Relaxed structures from a DFT study of interstitial Ag in BN (F-43m)

They can include metastable forms and reference structures, such as a clean host or a free molecule. Learned potentials proposed many of the starting structures, and made any amorphous part.

A periodic cell (AgB64N64, charge +2, net moment 1 μB), relaxed in r2SCAN with forces of up to 0.18 eV/Å left:
129
Lattice="-7.2194 0 7.2194 0 7.2194 7.2194 -7.2194 7.2194 0" pbc="T T T"
B -5.419 5.422 1.653
N -2.713 2.716 2.69
N -4.548 4.551 2.657
N -6.29 6.293 2.657
N -8.125 8.128 2.69
B -1.809 1.812 3.603
B -3.57 3.573 3.629
B -7.268 7.271 3.63
B -5.419 5.422 3.698
N -4.514 2.719 4.486
N -6.324 4.517 4.5
N -2.716 4.517 4.486
N -8.123 6.326 4.486
N -4.514 6.327 4.499
N -9.933 8.127 4.496
N -6.324 8.126 4.485
N -8.124 9.936 4.496
B -3.61 1.81 5.399
B -5.415 3.612 5.408
B -1.807 3.613 5.399
B -7.229 5.426 5.408
B -3.61 5.418 5.407
B -9.03 7.231 5.399
B -5.423 7.232 5.407
B -7.228 9.033 5.399
N -6.324 2.718 6.292
N -8.124 4.517 6.292
N -4.517 4.52 6.295
N -9.932 6.31 6.296
N -6.321 6.324 6.295
N -2.716 6.327 6.292
N -11.751 8.129 6.296
N -8.126 8.128 6.294
N -4.514 8.126 6.292
N -9.932 9.935 6.293
N -6.307 9.934 6.296
N -8.125 11.753 6.296
B -5.421 1.831 7.194
B -7.221 3.621 7.204
B -3.617 3.619 7.199
B -9.01 5.42 7.194
B -5.419 5.422 7.204
B -1.828 5.424 7.194
B -7.222 7.224 7.199
B -3.618 7.224 7.204
B -10.805 7.255 7.179
B -9.029 9.032 7.192
B -5.417 9.013 7.195
B -7.252 10.807 7.18
N -8.124 2.717 8.109
N -9.912 4.517 8.103
N -6.32 4.52 8.1
N -8.122 6.324 8.097
N -4.518 6.323 8.1
N -13.544 8.148 8.102
N -9.925 8.135 8.091
N -6.321 8.124 8.097
N -2.715 8.126 8.11
N -11.737 9.939 8.096
N -8.133 9.928 8.091
N -4.515 9.914 8.103
N -9.936 11.74 8.096
N -8.145 13.545 8.103
N -11.627 6.433 8.314
N -6.43 11.63 8.314
B -7.227 1.834 9.013
B -9.007 3.614 9.014
B -5.419 3.623 9.005
B -7.218 5.422 9.004
B -3.621 5.422 9.005
B -10.677 5.455 9.036
B -9.01 7.236 8.995
B -5.419 7.22 9.004
B -1.831 7.23 9.013
B -12.605 7.384 9.035
B -7.233 9.012 8.995
B -3.611 9.01 9.014
B -10.825 9.051 8.995
B -5.453 10.679 9.036
B -9.049 10.828 8.995
B -7.38 12.608 9.036
N -8.12 4.519 9.91
N -9.891 6.331 9.931
N -6.323 6.326 9.902
N -8.131 8.134 9.887
N -4.516 8.123 9.91
N -11.729 8.169 9.931
N -13.542 9.94 9.91
N -9.927 9.929 9.887
N -6.328 9.893 9.931
N -11.734 11.737 9.902
N -8.167 11.732 9.93
N -9.937 13.545 9.91
B -7.218 3.623 10.815
B -9.021 5.423 10.805
B -5.419 5.422 10.805
B -10.823 7.237 10.819
B -7.234 7.237 10.781
B -3.62 7.221 10.815
B -12.637 9.04 10.804
B -9.029 9.032 10.796
B -5.42 9.023 10.805
B -10.823 10.826 10.782
B -7.234 10.826 10.818
B -9.037 12.641 10.805
N -8.174 6.339 11.66
N -9.933 8.128 11.698
N -6.336 8.178 11.66
N -11.722 9.885 11.66
N -8.125 9.936 11.698
N -13.531 11.749 11.715
N -9.883 11.725 11.66
N -11.746 13.534 11.715
B -7.3 5.479 12.561
B -9.048 7.241 12.605
B -5.477 7.303 12.561
B -10.819 9.013 12.605
B -7.239 9.051 12.604
B -12.58 10.76 12.561
B -9.01 10.821 12.605
B -10.757 12.583 12.561
N -11.439 11.44 13.308
N -13.84 13.843 13.306
N -8.183 8.186 13.515
N -9.874 9.877 13.516
Ag -12.637 12.64 14.022
B -7.3 7.302 14.395
B -9.029 9.031 14.425
B -10.758 10.761 14.396

A periodic cell (AgB64N64, charge +4, net moment 1 μB), relaxed in r2SCAN with forces of up to 0.17 eV/Å left:
129
Lattice="-7.2194 0 7.2194 0 7.2194 7.2194 -7.2194 7.2194 0" pbc="T T T"
B -0.009 0.01 0.012
B -1.809 1.81 0.003
B -3.611 3.612 0.012
B -5.419 5.421 0.029
B -3.607 1.838 1.802
B -5.418 3.624 1.825
B -1.836 3.608 1.802
B -7.216 5.422 1.825
B -3.622 5.419 1.825
B -9.001 7.233 1.802
B -5.42 7.217 1.825
B -7.232 9.003 1.802
N -2.712 2.713 2.713
N -4.517 4.519 2.723
N -6.321 6.323 2.723
N -8.126 8.127 2.713
B -3.532 0.088 3.596
B -5.416 1.841 3.632
B -1.809 1.811 3.59
B -0.087 3.533 3.596
B -7.22 3.62 3.63
B -3.62 3.622 3.622
B -9 5.423 3.631
B -5.419 5.42 3.623
B -1.839 5.418 3.632
B -7.218 7.219 3.623
B -3.618 7.22 3.631
B -5.421 9 3.632
N -4.512 2.717 4.532
N -6.321 4.518 4.529
N -2.716 4.514 4.532
N -8.123 6.326 4.532
N -4.518 6.322 4.529
N -6.325 8.124 4.532
N -9.883 8.176 4.548
N -8.175 9.884 4.548
B -7.231 1.817 5.433
B -3.604 1.844 5.448
B -9.023 3.607 5.433
B -5.423 3.615 5.418
B -1.843 3.605 5.448
B -7.225 5.416 5.418
B -3.614 5.425 5.418
B -8.995 7.236 5.448
B -5.415 7.226 5.418
B -1.816 7.233 5.433
B -7.235 8.995 5.448
B -3.607 9.024 5.432
B -5.382 0.112 5.492
B -0.11 5.385 5.491
B -10.729 5.456 5.491
B -5.456 10.729 5.492
N -6.322 2.719 6.34
N -8.121 4.517 6.339
N -4.513 4.515 6.326
N -6.325 6.326 6.326
N -2.718 6.323 6.34
N -4.516 8.122 6.339
N -9.883 6.346 6.381
N -8.123 8.124 6.352
N -11.714 8.176 6.382
N -9.935 9.936 6.351
N -6.344 9.884 6.381
N -8.174 11.714 6.382
B -5.419 5.42 7.113
B -7.271 3.568 7.191
B -9.032 5.412 7.244
B -7.23 7.231 7.234
B -3.567 7.273 7.191
B -12.646 9.027 7.244
B -5.412 9.033 7.244
B -10.827 10.829 7.234
B -9.025 12.648 7.243
B -10.822 7.238 7.275
B -9.029 9.03 7.256
B -7.236 10.822 7.276
N -8.126 2.714 8.131
N -9.939 4.517 8.129
N -11.734 6.324 8.138
N -8.159 6.329 8.121
N -13.542 8.119 8.129
N -2.713 8.127 8.132
N -6.328 8.161 8.121
N -11.73 9.9 8.121
N -4.516 9.94 8.128
N -9.898 11.731 8.121
N -6.323 11.736 8.138
N -8.118 13.542 8.129
N -6.291 4.548 8.172
N -4.546 6.292 8.172
N -9.926 8.133 8.161
N -8.132 9.927 8.161
B -7.381 5.441 9.015
B -5.441 7.383 9.015
B -12.616 10.677 9.016
B -10.677 12.619 9.015
B -5.419 5.42 9.12
B -9.048 7.233 9.057
B -10.826 9.011 9.057
B -7.232 9.049 9.057
B -9.01 10.827 9.057
N -6.407 6.409 9.77
N -11.651 11.651 9.77
N -8.15 4.511 9.938
N -9.936 6.321 9.947
N -11.737 8.122 9.947
N -4.51 8.151 9.938
N -13.548 9.909 9.939
N -6.32 9.937 9.947
N -8.122 11.739 9.946
N -9.908 13.549 9.938
N -8.132 8.133 9.955
N -9.926 9.927 9.956
B -7.263 7.265 10.871
B -9.029 9.03 10.859
B -10.794 10.795 10.871
Ag -12.639 12.64 11.312
N -8.13 6.308 11.746
N -6.305 8.131 11.746
N -11.752 9.929 11.746
N -9.928 11.753 11.746
N -9.932 8.126 11.751
N -8.125 9.934 11.751
N -13.851 11.428 11.955
N -11.427 13.851 11.955
N -8.125 8.126 13.545
N -9.933 9.934 13.546
N -11.754 11.754 13.533
N -13.523 13.525 13.532

A periodic cell (AgB64N64, charge -1), relaxed in r2SCAN with forces of up to 0.37 eV/Å left:
129
Lattice="-7.2194 0 7.2194 0 7.2194 7.2194 -7.2194 7.2194 0" pbc="T T T"
B -1.785 1.778 0.016
B -3.583 3.59 0.043
B -4.347 5.486 1.743
B -3.561 1.77 1.805
B -9.025 7.205 1.82
B -5.516 7.27 1.827
B -7.205 9 1.822
N -2.486 2.486 2.535
N -5.101 4.652 2.56
N -6.424 6.383 2.74
N -8.099 8.083 2.729
Ag -3.634 3.781 3.443
B -9.032 5.402 3.636
B -10.824 7.212 3.633
B -7.258 7.228 3.64
B -3.573 7.18 3.636
B -8.997 8.985 3.6
B -5.404 8.994 3.638
B -7.185 10.798 3.643
B -5.423 1.774 3.657
B -5.58 5.443 3.658
N -8.141 6.304 4.547
N -4.511 6.293 4.51
N -9.929 8.105 4.532
N -6.317 8.105 4.537
N -8.109 9.908 4.53
N -6.364 4.495 4.562
N -4.649 2.558 4.664
N -2.484 4.689 4.734
B -7.212 1.788 5.436
B -9.018 3.592 5.44
B -5.422 3.564 5.449
B -10.828 5.396 5.449
B -7.228 5.395 5.446
B -12.635 7.206 5.432
B -9.039 7.205 5.445
B -5.403 7.203 5.427
B -1.783 7.21 5.449
B -10.86 9.002 5.439
B -7.221 9.006 5.433
B -3.599 9.002 5.441
B -5.405 10.802 5.444
B -7.204 12.621 5.442
B -3.559 5.417 5.452
B -8.995 10.841 5.457
N -8.099 4.494 6.327
N -4.496 4.493 6.33
N -6.304 6.3 6.331
N -8.123 8.098 6.34
N -4.507 8.106 6.332
N -9.929 9.907 6.333
N -6.319 9.9 6.331
N -6.324 2.69 6.35
N -9.934 6.284 6.364
N -2.703 6.337 6.364
N -11.729 8.087 6.352
N -8.1 11.709 6.356
B -7.187 3.58 7.232
B -8.968 5.383 7.231
B -5.394 5.393 7.232
B -10.859 7.195 7.242
B -7.199 7.203 7.237
B -3.597 7.204 7.237
B -12.634 9.01 7.236
B -9.04 8.994 7.236
B -5.405 9.011 7.236
B -10.823 10.808 7.229
B -7.261 10.799 7.211
B -9.025 12.621 7.236
B -5.52 12.614 7.167
B -7.235 14.431 7.23
N -11.952 6.403 8.02
N -8.033 2.655 8.1
N -9.728 4.4 8.103
N -6.289 4.491 8.136
N -8.082 6.299 8.14
N -4.502 6.3 8.139
N -13.563 8.134 8.133
N -6.305 8.107 8.138
N -2.704 8.078 8.104
N -11.722 9.901 8.14
N -8.142 9.89 8.135
N -4.517 9.926 8.144
N -9.926 11.713 8.139
N -6.426 11.698 8.053
N -8.137 13.528 8.131
N -9.934 8.071 8.156
B -8.893 3.487 9.008
B -5.395 7.209 9.047
B -10.827 8.99 9.043
B -7.228 8.995 9.047
B -12.617 10.804 9.045
B -9.032 10.803 9.039
B -5.59 10.782 8.99
B -10.823 12.617 9.043
B -7.269 12.629 9.031
B -7.178 5.387 9.054
B -8.962 7.211 9.062
B -10.198 5.179 9.294
N -6.289 6.303 9.949
N -11.724 8.079 9.936
N -8.096 8.116 9.947
N -4.498 8.109 9.946
N -9.927 9.899 9.947
N -6.365 9.877 9.943
N -11.72 11.71 9.948
N -8.137 11.713 9.945
N -9.926 13.52 9.945
N -8.037 4.476 9.965
N -13.509 9.894 9.95
N -9.706 6.347 10.056
B -7.185 7.212 10.862
B -9.016 9.003 10.851
B -10.824 10.806 10.853
B -7.238 10.806 10.854
B -12.618 12.615 10.857
B -8.883 5.44 10.961
N -6.323 8.092 11.75
N -8.027 6.341 11.791
N -9.915 8.105 11.757
N -11.72 9.902 11.755
N -8.128 9.906 11.755
N -13.51 11.708 11.764
N -9.928 11.711 11.758
N -11.723 13.518 11.757
N -13.565 13.526 13.524
N -8.116 8.113 13.55
N -9.918 9.906 13.559
N -11.729 11.72 13.573

A periodic cell (AgB64N64, charge +1), relaxed in r2SCAN with forces of up to 0.40 eV/Å left:
129
Lattice="-7.2194 0 7.2194 0 7.2194 7.2194 -7.2194 7.2194 0" pbc="T T T"
B -1.732 3.311 1.748
B -3.903 5.487 1.759
B -5.462 7.236 1.822
B -7.199 8.972 1.822
N -2.503 2.398 2.515
N -4.818 4.714 2.517
N -6.372 6.349 2.725
N -8.086 8.062 2.725
Ag -3.537 3.669 3.538
B -5.5 5.442 3.614
B -7.231 7.203 3.628
B -8.992 8.935 3.612
B -5.425 9.009 3.637
B -3.655 7.218 3.664
B -7.218 10.78 3.662
B -1.745 5.477 3.903
N -6.336 4.5 4.526
N -8.133 6.301 4.53
N -4.523 6.302 4.529
N -9.933 8.098 4.526
N -6.325 8.109 4.531
N -8.132 9.912 4.529
N -4.662 2.55 4.671
N -2.509 4.708 4.818
B -5.438 3.572 5.447
B -7.226 5.403 5.425
B -9.031 7.207 5.425
B -5.426 7.211 5.436
B -10.862 8.994 5.448
B -7.224 9.006 5.435
B -3.63 9.009 5.433
B -5.425 10.806 5.434
B -3.604 5.441 5.506
B -1.814 7.233 5.468
B -8.992 10.831 5.506
B -7.2 12.62 5.466
N -6.34 2.697 6.346
N -8.128 4.5 6.328
N -4.52 4.5 6.342
N -9.933 6.304 6.329
N -6.322 6.305 6.329
N -11.736 8.091 6.348
N -8.129 8.111 6.33
N -4.525 8.11 6.333
N -9.934 9.914 6.341
N -6.325 9.909 6.33
N -2.718 6.345 6.377
N -8.087 11.716 6.377
B -7.205 3.597 7.213
B -9.005 5.428 7.198
B -5.417 5.403 7.235
B -10.836 7.226 7.215
B -7.213 7.22 7.223
B -3.619 7.202 7.239
B -12.64 9.012 7.233
B -9.032 9.017 7.235
B -5.425 9.011 7.234
B -1.813 8.973 7.208
B -10.835 10.817 7.24
B -7.231 10.814 7.239
B -3.649 10.782 7.226
B -5.459 12.621 7.207
B -7.231 14.424 7.236
B -9.025 12.627 7.253
N -8.061 2.652 8.068
N -9.909 4.515 8.127
N -6.323 4.5 8.135
N -8.117 6.315 8.124
N -4.523 6.301 8.139
N -11.78 6.369 8.071
N -13.542 8.11 8.13
N -9.934 8.11 8.136
N -6.321 8.112 8.136
N -2.718 8.062 8.094
N -11.742 9.912 8.14
N -8.133 9.911 8.139
N -4.519 9.915 8.14
N -9.933 11.72 8.139
N -6.371 11.717 8.093
N -8.129 13.523 8.136
B -7.192 5.426 9.013
B -9.006 7.242 9.012
B -5.417 7.207 9.039
B -3.601 8.935 9.001
B -10.838 9.016 9.042
B -7.227 9.017 9.039
B -12.638 10.816 9.042
B -9.034 10.817 9.041
B -5.5 10.833 9
B -10.836 12.62 9.042
B -7.245 12.628 9.035
B -9.024 14.408 9.034
B -9.593 4.836 9.59
N -8.125 4.516 9.919
N -9.919 6.309 9.92
N -6.324 6.303 9.939
N -11.741 8.102 9.943
N -8.13 8.109 9.94
N -4.519 8.098 9.939
N -13.55 9.911 9.942
N -9.938 9.911 9.943
N -6.336 9.914 9.94
N -11.742 11.716 9.943
N -8.134 11.72 9.94
N -9.933 13.521 9.939
B -7.207 7.226 10.843
B -9.034 9.015 10.844
B -10.838 10.816 10.845
B -7.232 10.817 10.844
B -12.638 12.618 10.845
B -9.034 12.62 10.844
B -10.836 14.421 10.844
B -5.439 8.994 10.87
N -9.936 8.103 11.748
N -6.34 8.093 11.742
N -11.742 9.913 11.748
N -8.135 9.911 11.747
N -13.551 11.716 11.747
N -9.937 11.716 11.747
N -11.741 13.518 11.747
N -8.065 6.369 11.784
B -7.226 9.013 12.647
B -9.034 10.816 12.645
B -10.836 12.619 12.645
B -12.64 14.427 12.647
N -8.126 8.112 13.547
N -13.542 13.529 13.548
N -9.935 9.91 13.555
N -11.74 11.718 13.556

A periodic cell (AgB64N64, charge -3), relaxed in r2SCAN with forces of up to 0.42 eV/Å left:
129
Lattice="-7.2194 0 7.2194 0 7.2194 7.2194 -7.2194 7.2194 0" pbc="T T T"
B -1.777 1.784 0.016
B -3.574 3.603 0.05
B -7.226 7.22 0.017
B -3.558 1.777 1.801
B -9.021 7.208 1.817
B -5.463 7.224 1.83
B -7.195 8.996 1.82
B -4.376 5.708 2.004
N -2.48 2.489 2.531
N -5.137 4.629 2.587
N -6.471 6.368 2.746
N -8.101 8.088 2.732
B -3.902 6.786 3.197
Ag -3.633 3.784 3.427
B -9.029 5.399 3.641
B -10.823 7.214 3.635
B -7.262 7.225 3.635
B -8.995 8.99 3.596
B -5.382 8.995 3.633
B -7.177 10.801 3.64
B -5.428 1.781 3.659
B -5.62 5.407 3.664
N -4.558 6.258 4.513
N -9.93 8.11 4.532
N -6.313 8.107 4.534
N -8.105 9.911 4.529
N -6.393 4.478 4.585
N -8.146 6.305 4.557
N -4.655 2.56 4.669
N -2.481 4.696 4.728
B -7.213 1.791 5.445
B -3.567 5.436 5.429
B -12.636 7.206 5.441
B -9.039 7.204 5.449
B -5.384 7.201 5.41
B -10.866 9.005 5.442
B -7.211 9.007 5.43
B -5.389 10.801 5.446
B -7.2 12.632 5.446
B -9.013 3.589 5.451
B -5.431 3.565 5.453
B -10.821 5.394 5.456
B -7.231 5.392 5.456
B -8.995 10.852 5.453
N -8.098 4.498 6.338
N -4.495 4.495 6.329
N -6.301 6.304 6.331
N -8.12 8.101 6.34
N -4.5 8.107 6.33
N -9.929 9.91 6.332
N -6.313 9.902 6.33
N -6.32 2.691 6.36
N -9.926 6.287 6.363
N -2.706 6.34 6.359
N -11.728 8.092 6.352
N -8.098 11.711 6.356
B -7.183 3.582 7.237
B -8.967 5.383 7.236
B -5.391 5.396 7.227
B -7.19 7.203 7.236
B -3.594 7.208 7.226
B -12.64 9.001 7.249
B -9.041 8.992 7.242
B -5.39 9.015 7.232
B -10.826 10.811 7.228
B -7.251 10.808 7.215
B -9.027 12.63 7.23
B -5.479 12.628 7.188
B -10.876 7.181 7.253
N -11.945 6.403 7.985
N -8.027 2.663 8.108
N -9.729 4.402 8.095
N -6.284 4.495 8.139
N -8.067 6.303 8.133
N -4.501 6.303 8.14
N -13.571 8.129 8.134
N -6.298 8.11 8.138
N -2.702 8.078 8.103
N -11.719 9.907 8.138
N -8.14 9.891 8.136
N -4.509 9.928 8.143
N -9.926 11.715 8.139
N -6.418 11.703 8.052
N -8.142 13.528 8.128
N -9.93 8.071 8.159
B -8.892 3.499 9.005
B -5.392 7.213 9.048
B -12.614 10.802 9.045
B -9.032 10.799 9.048
B -5.58 10.798 8.995
B -10.822 12.619 9.043
B -7.271 12.632 9.037
B -7.176 5.39 9.055
B -8.95 7.207 9.072
B -10.828 8.989 9.058
B -7.229 8.996 9.056
B -10.229 5.17 9.237
N -11.751 8.134 9.913
N -4.495 8.112 9.948
N -6.369 9.873 9.945
N -11.716 11.712 9.949
N -8.142 11.708 9.948
N -9.924 13.522 9.947
N -8.026 4.473 9.965
N -9.643 6.308 10.018
N -6.284 6.305 9.95
N -8.089 8.116 9.952
N -13.507 9.899 9.952
N -9.923 9.903 9.952
B -7.189 7.216 10.867
B -9.033 8.982 10.89
B -10.817 10.799 10.858
B -7.242 10.799 10.866
B -12.613 12.617 10.859
B -8.874 5.455 10.955
N -8.019 6.346 11.795
N -6.32 8.093 11.754
N -9.844 8.166 11.822
N -11.71 9.905 11.759
N -8.116 9.916 11.764
N -13.502 11.711 11.766
N -9.922 11.712 11.761
N -11.718 13.52 11.76
B -9.018 7.247 12.65
B -10.775 8.983 12.641
N -13.56 13.525 13.526
N -8.1 8.115 13.568
N -9.91 9.921 13.578
N -11.719 11.717 13.571

A periodic cell (AgB64N64, charge -2, net moment 1 μB), relaxed in r2SCAN with forces of up to 0.39 eV/Å left:
129
Lattice="-7.2194 0 7.2194 0 7.2194 7.2194 -7.2194 7.2194 0" pbc="T T T"
B -1.785 1.78 0.015
B -3.583 3.615 0.064
B -3.561 1.777 1.805
B -4.387 5.533 1.792
B -9.022 7.206 1.82
B -5.474 7.241 1.821
B -7.202 8.994 1.819
N -2.483 2.49 2.534
N -5.137 4.633 2.583
N -6.439 6.381 2.741
N -8.101 8.085 2.731
Ag -3.643 3.792 3.428
B -9.029 5.401 3.638
B -3.587 7.149 3.599
B -10.825 7.213 3.635
B -7.259 7.226 3.636
B -8.998 8.988 3.598
B -5.397 8.991 3.634
B -7.181 10.797 3.644
B -5.428 1.777 3.657
B -5.588 5.438 3.651
N -4.515 6.29 4.515
N -9.93 8.108 4.531
N -6.316 8.105 4.537
N -8.106 9.908 4.531
N -6.376 4.493 4.574
N -8.144 6.306 4.551
N -4.653 2.562 4.659
N -2.483 4.689 4.729
B -7.214 1.786 5.438
B -9.021 3.589 5.444
B -5.428 3.565 5.446
B -7.231 5.393 5.448
B -3.561 5.418 5.445
B -12.638 7.205 5.436
B -9.04 7.204 5.448
B -5.399 7.2 5.425
B -1.786 7.209 5.443
B -10.866 9.006 5.436
B -7.216 9.007 5.433
B -3.594 9 5.44
B -7.204 12.623 5.445
B -10.825 5.397 5.455
B -8.997 10.844 5.454
B -5.398 10.805 5.451
N -8.098 4.492 6.327
N -4.496 4.492 6.329
N -6.303 6.3 6.332
N -11.73 8.094 6.345
N -8.121 8.1 6.339
N -4.506 8.107 6.333
N -9.93 9.907 6.331
N -6.316 9.902 6.333
N -6.326 2.689 6.352
N -9.928 6.286 6.363
N -2.703 6.335 6.364
N -8.101 11.707 6.355
B -7.188 3.578 7.233
B -8.962 5.38 7.234
B -5.393 5.393 7.229
B -10.875 7.192 7.244
B -7.197 7.203 7.236
B -3.595 7.206 7.235
B -12.638 9.003 7.239
B -9.041 8.992 7.237
B -5.399 9.017 7.239
B -10.824 10.806 7.228
B -7.258 10.804 7.215
B -9.023 12.622 7.236
B -5.488 12.628 7.183
B -7.231 14.431 7.232
N -11.958 6.433 7.984
N -8.031 2.652 8.103
N -9.703 4.404 8.107
N -6.286 4.49 8.136
N -8.073 6.3 8.137
N -4.501 6.3 8.139
N -13.566 8.131 8.139
N -6.303 8.107 8.138
N -2.704 8.078 8.104
N -11.721 9.9 8.139
N -8.143 9.889 8.133
N -4.515 9.928 8.147
N -9.926 11.712 8.139
N -6.43 11.7 8.054
N -8.14 13.528 8.131
N -9.929 8.072 8.153
B -8.887 3.494 9.006
B -5.393 7.211 9.047
B -10.825 8.986 9.043
B -7.231 8.994 9.048
B -12.616 10.799 9.044
B -9.029 10.802 9.04
B -5.593 10.787 8.998
B -10.822 12.616 9.044
B -7.268 12.629 9.034
B -7.176 5.386 9.054
B -8.956 7.206 9.062
B -10.229 5.188 9.263
N -6.286 6.302 9.948
N -11.719 8.09 9.935
N -8.095 8.113 9.947
N -4.497 8.11 9.947
N -9.926 9.9 9.946
N -6.376 9.868 9.945
N -11.719 11.709 9.949
N -8.14 11.71 9.947
N -9.926 13.52 9.946
N -8.029 4.473 9.966
N -9.683 6.334 10.042
N -13.508 9.892 9.95
B -7.188 7.21 10.862
B -9.021 8.996 10.852
B -10.821 10.804 10.855
B -7.24 10.803 10.858
B -12.616 12.615 10.86
B -8.88 5.438 10.951
N -6.326 8.09 11.749
N -8.027 6.338 11.79
N -9.919 8.096 11.752
N -11.718 9.902 11.756
N -8.133 9.901 11.757
N -13.507 11.707 11.766
N -9.926 11.711 11.758
N -11.722 13.519 11.759
N -8.119 8.111 13.55
N -13.57 13.523 13.522
N -9.919 9.907 13.563
N -11.721 11.722 13.573

A periodic cell (AgB64N64, net moment 1 μB), relaxed in r2SCAN with forces of up to 0.22 eV/Å left:
129
Lattice="-7.2194 0 7.2194 0 7.2194 7.2194 -7.2194 7.2194 0" pbc="T T T"
B -3.598 3.579 0.025
B -4.326 5.454 1.77
B -5.503 7.271 1.841
B -7.203 8.997 1.823
N -2.489 2.479 2.534
N -5.071 4.661 2.569
N -6.413 6.376 2.74
N -8.097 8.081 2.728
Ag -3.64 3.75 3.461
B -9.034 5.402 3.633
B -10.825 7.209 3.63
B -7.256 7.228 3.641
B -3.597 7.196 3.643
B -8.994 8.978 3.603
B -5.41 9.003 3.64
B -7.189 10.797 3.646
B -5.58 5.458 3.677
N -8.139 6.304 4.542
N -4.517 6.294 4.515
N -9.929 8.106 4.529
N -6.319 8.108 4.536
N -8.113 9.91 4.529
N -6.362 4.497 4.56
N -4.65 2.56 4.661
N -2.495 4.69 4.736
B -7.213 1.787 5.436
B -9.021 3.592 5.436
B -10.827 5.398 5.44
B -7.231 5.398 5.445
B -12.631 7.205 5.433
B -9.034 7.208 5.438
B -5.411 7.209 5.434
B -1.788 7.212 5.449
B -10.855 8.999 5.441
B -7.221 9.009 5.434
B -3.604 9.004 5.437
B -5.409 10.802 5.438
B -7.204 12.62 5.444
B -5.428 3.566 5.455
B -3.566 5.423 5.464
B -8.995 10.839 5.463
N -8.103 4.495 6.325
N -4.5 4.495 6.331
N -6.308 6.301 6.331
N -8.123 8.103 6.337
N -4.509 8.108 6.333
N -9.93 9.91 6.332
N -6.318 9.904 6.332
N -6.325 2.69 6.351
N -9.929 6.29 6.354
N -2.705 6.338 6.364
N -11.725 8.085 6.355
N -8.098 11.712 6.357
B -7.188 3.584 7.228
B -8.967 5.397 7.215
B -5.397 5.396 7.235
B -10.833 7.207 7.235
B -7.199 7.207 7.234
B -3.6 7.203 7.238
B -12.631 9.009 7.237
B -9.034 9.004 7.232
B -5.411 9.007 7.233
B -1.788 8.992 7.229
B -10.824 10.812 7.232
B -7.257 10.799 7.214
B -9.026 12.622 7.239
B -5.503 12.603 7.171
B -7.232 14.428 7.233
N -8.04 2.66 8.095
N -9.758 4.421 8.087
N -6.295 4.492 8.136
N -8.089 6.303 8.136
N -4.504 6.301 8.138
N -11.88 6.385 8.053
N -13.554 8.123 8.134
N -9.928 8.085 8.149
N -6.308 8.108 8.139
N -2.705 8.077 8.102
N -11.725 9.903 8.139
N -8.139 9.897 8.136
N -4.516 9.926 8.146
N -9.926 11.715 8.138
N -6.411 11.7 8.065
N -8.134 13.527 8.131
B -8.894 3.471 9.011
B -7.179 5.394 9.047
B -8.967 7.225 9.044
B -5.397 7.206 9.045
B -10.827 9 9.042
B -7.231 8.997 9.044
B -3.564 8.974 9.02
B -12.619 10.807 9.044
B -9.033 10.808 9.04
B -5.581 10.767 8.984
B -10.825 12.618 9.043
B -7.271 12.631 9.031
B -9.025 14.421 9.038
B -10.108 5.093 9.347
N -6.295 6.303 9.947
N -11.729 8.09 9.941
N -8.103 8.114 9.945
N -4.501 8.108 9.945
N -13.517 9.898 9.948
N -9.928 9.902 9.945
N -6.361 9.881 9.944
N -11.724 11.712 9.947
N -8.134 11.715 9.944
N -9.926 13.522 9.944
N -8.052 4.481 9.959
N -9.755 6.35 10.019
B -9.02 9.006 10.849
B -7.188 7.213 10.857
B -5.428 8.986 10.876
B -10.825 10.81 10.85
B -7.242 10.807 10.855
B -12.619 12.617 10.854
B -8.894 5.436 10.97
N -8.039 6.345 11.782
N -9.92 8.103 11.753
N -6.325 8.09 11.75
N -11.723 9.905 11.753
N -8.128 9.905 11.755
N -13.516 11.712 11.761
N -9.928 11.713 11.756
N -11.725 13.519 11.757
N -8.115 8.11 13.549
N -13.553 13.525 13.536
N -9.921 9.905 13.557
N -11.73 11.718 13.568
